r²SCAN run on Cu2Si (P63/mmc) finished: transport spin polarization (negative if minority spins dominate) = 0.00 %, smallest principal plasma frequency = 6.03 eV, plasma frequency maximized over polarization directions = 7.02 eV, ρ × λ = 10.7 10⁻¹⁶ Ω m², minimum ρλ over the transport axes = 8.7 10⁻¹⁶ Ω m², highest ρλ among the transport axes = 12.0 10⁻¹⁶ Ω m²
Meep, on r2SCAN with the gap of HSE06 run on monoclinic SrErNiH5 (P2_1/m) finished: extinction ratio of the wire grid at 193 nm = 50.8 dB, optical transmission through the wire-grid polarizer (WGP) at 193 nm = 27 %
Boltzmann equation in PET-MAD, on a structure that the potential relaxed and DFT didn't run on BeAs2 (I41/amd), temperature: 300 finished: directionally averaged lattice contribution to the thermal conductivity at 300 K (MLFF + BTE) = 72.87 W/mK, κ_ph at 300 K along the most thermally conductive direction, from the BTE using a machine learning potential (MLP) = 89.56 W/mK, κ_L along the lowest-κ direction at 300 K (MLIP, BTE) = 39.49 W/mK, MLIP-based Boltzmann-transport lattice thermal conductivity anisotropy (highest/lowest direction) at 300 K = 2.27, isotropic average of κ_l at 300 K in the absence of isotopic disorder (MLFF-based Boltzmann transport calculation) = 72.87 W/mK, MLIP-predicted mean relative line width of the phonon modes at 300 K from the Peierls-Boltzmann equation = 0.31 %
anisotropic Eliashberg theory in r2SCAN run on La3Al (Pm-3m) finished: T_c (anisotropic Eliashberg, r2SCAN) = 15.6 K; vs expt.: superconducting temperature = 6.06 K (roughly, by heat capacity, on a single crystal)
r²SCAN run on Sr3GeO5 (P4/ncc) finished: volume per atom = 15.4 A^3/atom
r2SCAN+U run on V2O5 (C2/m), temperature: 300 finished: largest principal value of the r2SCAN+U BTE lattice thermal conductivity tensor at 300 K = 3.05 W/mK, average lattice thermal conductivity of the isotopically pure crystal at 300 K (BTE, r2SCAN+U) = 1.78 W/mK, r2SCAN+U BTE 4ph share of heat-carrying phonon scattering at T = 300 K = 29.9 %, r2SCAN+U BTE phonon MFP at 50% thermal conductivity accumulation at 300 K = 2.7 nm, κ_ph,a (300 K, r2SCAN+U BTE) = 1.10 W/mK, κ_lat,b (300 K, BTE, r²SCAN+U) = 3.05 W/mK; vs expt.: V2O5 (Pmmn): thermal conductivity = 4.4 W/(m K) (298 K)
HSE06 run on trigonal CuScSe2 (P3m1) finished: calculated smallest direct band-gap energy E_g,dir = 2.31 eV, mass density = 5.21 g/cm³, E_hull (compound itself excluded from the hull) = 10 meV per atom; vs expt.: CuScSe2 (trigonal, P-3): density = 5.39 g/cm³ (X-ray)
r²SCAN run on monoclinic CsNbO2F2 (Pc) finished: hydrostatic piezoelectric charge coefficient = 18.9 pC/N, maximum shear piezoelectric coefficient = 239.0 pC/N, max. thickness-shear k² = 80.0 %
r2SCAN+rVV10 run on hexagonal Zr6ReTe2 (P-62m) finished: mass density = 8.39 g/cm³, E_hull (compound itself excluded from the hull) = 22 meV per atom, cohesive energy = 5.95 eV/atom, N(E_F) = 0.90 per eV per atom
r2SCAN+D4 run on tetragonal Si3C2S2 (P4_2/nmc) finished: net magnetization = 0.00 μB/atom
PBEsol with the coupling to phonons, with spin-orbit coupling run on cubic Nb6InSb (Pm-3) finished: electronic specific heat coefficient γ including spin-orbit coupling = 60.40 mJ/(mol K²)
Boltzmann equation in r2SCAN run on orthorhombic HgP2 (Pna2_1), temperature: 300 finished: average κ_L at 300 K (BTE, r2SCAN) = 1.94 W/mK, minimum over directions of the lattice thermal conductivity κ_l at 300 K from r2SCAN Boltzmann transport = 1.31 W/mK, ratio of maximum to minimum directional lattice thermal conductivity at 300 K from the Boltzmann transport equation with the r2SCAN functional = 1.92, average phonon linewidth-to-frequency ratio at 300 K from the Boltzmann transport equation with r2SCAN = 2.20 %, coherence fraction κ_C/(κ_P + κ_C) at 300 K from r2SCAN BTE calculations = 3.00 %
HSE06 run on tetragonal LaNdO2Te (I4mm) (remark: 4f levels left out) finished: calculated band gap = 2.51 eV
r²SCAN run on monoclinic NbSbO4 (C2/c) finished: ΔH_f = -2.19 eV/atom
phonons at Γ and the response to a field (r2SCAN) run on Cs2BiVO6 (Pnma), temperature: 900, bands: hse06, carriers: electrons, doping: 19 finished: relative permittivity ε_r (static, AMSET input) = 8.6, ħω_po = 26 meV
r²SCAN run on hexagonal Zr3BeB5 (P-62m) finished: incompressibility = 220 GPa
HSE06 run on trigonal Ag2RhIrS4 (P-3m1) finished: net magnetization = 0.00 μB/atom
r²SCAN run on cubic Ba3InTa4O12 (Im-3m) finished: reflectance difference between polarizations at 633 nm = 0 points, CIELAB a* − b* = 56
the Bethe-Salpeter equation for an X-ray absorption spectrum (on r2SCAN's bands) run on orthorhombic Rb3LiBr4 (Pmmn) finished: Li K-edge XANES first-peak cross section (BSE) = 13.8 Mb
r2SCAN+rVV10 run on orthorhombic VReS4(001) surface (Pnma) finished: surface energy = 0.18 J m-2
r2SCAN's bands fitted to HSE06's (with spin-orbit coupling) run on tetragonal Y2Bi4O8Te (P4/mmm), temperature: 900, bands: hse06, carriers: electrons, doping: 19 finished: energy gap E_g of the band structure used, at the HSE06+SOC level = 0.50 eV
r2SCAN+U run on monoclinic Cu2FeAlO4 (P2/c) finished: net magnetization = 0.00 μB/atom
G0W0 from r2SCAN (with r2SCAN's spin-orbit coupling added) run on rhombohedral Na4SrBi2 (R-3m) finished: calculated smallest direct gap from G0W0 with spin-orbit coupling = 0.60 eV, calculated G0W0+SOC direct–fundamental gap difference = 0.00 eV
anisotropic Eliashberg theory in r2SCAN run on hexagonal InTi3N2 (P6_3/mmc), spin-orbit: if heavy finished: anisotropic Eliashberg T_c (r2SCAN, with any spin-orbit correction) = 8.2 K